DFT results

Nb2CoAlS2 in #6 by PET-OMat-S (machine-learned potential) → formation energy per atom -0.61 eV/atom
Ti3Co3SnSi2 in #189 by optB86b-vdW → formation energy per atom -0.62 eV/atom
HfGeTi2O8 in #3 by PBEsol → formation energy per atom -2.90 eV/atom
C15 ThOs2 by PET-OMat-S (machine-learned potential) → formation energy per atom -0.26 eV/atom
CuInI4 in R-3m by optB88-vdW → formation energy per atom -0.63 eV/atom
LiBiZr2O6 in C2/m by PBE (remark: doubtful: it includes the strain energy of another functional's geometry) → formation energy per atom -2.47 eV/atom
ThPd2Ge2 in I4/mmm by SevenNet-0 (machine-learned potential) → formation energy per atom -0.82 eV/atom
TiTaNbC3 in #164, ordered P-3m1 structure with 0% unlike-atom pairs by SevenNet-l3i5 (machine-learned potential) → formation energy per atom -0.71 eV/atom
SnSi5C6 in #156 by PET-OMat-S (machine-learned potential) → formation energy per atom 0.01 eV/atom
PrCoMnSi2 in #119 by SevenNet-0 (machine-learned potential) → formation energy per atom -0.66 eV/atom
Rh11PdNi2B6 in #8 by PBE → formation energy per atom -0.24 eV/atom
Ga2AlAs3 in #186 by PBE → formation energy per atom -0.38 eV/atom
SiO2 in #56 by LDA (remark: doubtful: it includes the strain energy of another functional's geometry) → formation energy per atom -3.01 eV/atom [measured: SiO2 (low-quartz, P3121): formation enthalpy -910.6 kJ/mol (298 K)]
ZnGa2S4 in #160 by rev-vdW-DF2 → formation energy per atom -0.71 eV/atom
beta-LiAl in #227 by PET-OMat-S (machine-learned potential) → formation energy per atom -0.19 eV/atom [measured: formation enthalpy -48.6 kJ/mol, or -0.252 eV/atom (experimental value quoted from Barin's thermochemical tables)]
NbMoCSi in #160 by r2SCAN → formation energy per atom -0.24 eV/atom
LiPZr2O6 in #123 by PBE → formation energy per atom -1.86 eV/atom
In3GaSe3S in #156 by PBEsol+D3 (remark: doubtful: it includes the strain energy of another functional's geometry) → formation energy per atom -0.53 eV/atom
InCuSn2 in #51 by SevenNet-l3i5 (machine-learned potential) → formation energy per atom 0.11 eV/atom
Ga5BAsSb5 in #25 by LDA → formation energy per atom 0.01 eV/atom
Mg2HgIn2Ga in #6 by MACE-MPA-0 (machine-learned potential) → formation energy per atom -0.07 eV/atom
Sc2AlBN4 in #6 by PBE (remark: doubtful: it includes the strain energy of another functional's geometry) → formation energy per atom -1.13 eV/atom
GeSi13 in #146 by SCAN → formation energy per atom 0.00 eV/atom
RuRh in #10 by PBE → formation energy per atom 0.00 eV/atom